1. cubic Laves phase Co2Y (Fd-3m, cubic), ε_biax = -0.8% in the (111) plane: GGA-PBEsol volume 14.4 A^3/atom; vs expt.: unstrained Co2Y (Fd-3m): volume = 15.65 Å³/atom (diffraction)
2. TaRbO3 (Pm-3m, cubic): r²SCAN0 calculated bandgap 4.45 eV
3. Sn2Co4Fe3 (P-3m1, trigonal), with the lattice vectors of Fe3Co4Ge2: PBEsol+DMFT maximum PM-phase persistent d-shell moment 2.430 μB, instantaneous d-shell moment (maximum over sites) 2.649 μB
4. wolframite-type WNiO4, ↑↑↓↓: GW (G0W0 from r²SCAN) calculated bandgap 3.06 eV; vs expt.: WNiO4 (monoclinic wolframite, P2/c): band gap = 3.0 eV (powder, 300 K, optical absorption)
5. CuCo (P-3m1, trigonal), under 15 GPa pressure: GGA-PBEsol unit cell dimension a 2.425 angstrom, cell length c 11.96 angstrom, mass density 10.01 g/cc, mean nearest-neighbour distance 2.403 angstrom, shortest Co–neighbor distance in the first coordination shell 2.381 angstrom, first-shell Co bond distance (max.) 2.462 angstrom
6. In6AgCuNi4 (P2/m, monoclinic), ε_[100] = +0.8%, uniaxial: r²SCAN calculated bandgap 0.00 eV
7. ordered Ca2Au2As0.5P0.5Bi (P3m1, trigonal), with the lattice vectors of Sr4Au4AsPBi2: r²SCAN density of electronic states g(E) within roughly 0.4 eV on either side of the Fermi level 0.230 states/eV per atom
8. Hf6WSi (Pm-3): SevenNet-0 (machine-learned potential) B_0 127 GPa